Calculated properties

Task: estimate the DFT (PBEsol) result for CrTe$_{2}$ (space group Pa-3, cubic) (spins ferromagnetic).
Answer: net moment 0.8 μB/atom
When CrTe2 (P-3m1) is measured, the saturation moment per atom is 0.5667 μB.

Task: estimate the DFT (PBEsol) result for MnCo$_{2}$Pd (space group P4mm, tetragonal).
Answer: net moment 1.9 μB/atom

Task: estimate the DFT (LDA) result for MgNiS$_{2}$ (space group Fd-3m, cubic) (on the lattice of MnNiS2) (remark: doubtful).
Answer: net moment 0.1 μB/atom

Task: estimate the DFT (r2SCAN) result for FePdPt$_{2}$ (space group I4/mmm, tetragonal).
Answer: net moment 1.0 μB/atom